At the RPBE level, tetragonal SnHf₂Sr₃O₉ (P4/mmm) shows a calculated lowest direct bandgap of 3.050 eV.
As measured, CoFe (ordered CsCl type, Pm-3m) at ambient pressure has a saturation moment per atom of 2.5 μB (298 K, atomically ordered, approximate value). At the PW91 level, B2 CoFe (Pm-3m) (at 7.5 GPa) shows a magnetization M of 2.24 μ_B/atom.
At the PET-OMat-S (machine-learned potential) level, tetragonal GaAuSeTe (P4mm) shows a mean atomic volume of 29.0 Å3/atom.
At the PET-OMat-S (machine-learned potential) level, orthorhombic Sc₄YN₅ (Immm) shows a heat of formation of -1.90 eV per atom.
According to vdW-DF-C09, orthorhombic TiZrSrBaO₆ (Pmm2) (uniaxial ε_[001] = +1.5%, ε⊥ = 0) has a calculated band gap Eg of 2.40 eV.
According to DFT-LDA, hexagonal VWO₄ (P6̄m2) has a density of states within about 0.2 eV of the Fermi energy of 0.386 states/eV per atom, a spin polarisation in the vicinity of the Fermi level of -43.66 % and a highest spin moment of any atom of 0.325 Bohr magnetons.
In experiments on unstrained HfB2 (P6/mmm), the volume is 9.90 Å³/atom (diffraction). At the optB88-vdW level, AlB2-type HfB₂ (uniaxial [0001] strain of +0.8%) shows a mean atomic volume of 10.0 Å3/atom.
According to MACE-MPA-0+D3(BJ) (machine-learned potential), orthorhombic SiTeO₄ (Cmmm) has a mean atomic volume of 11.0 Å3/atom.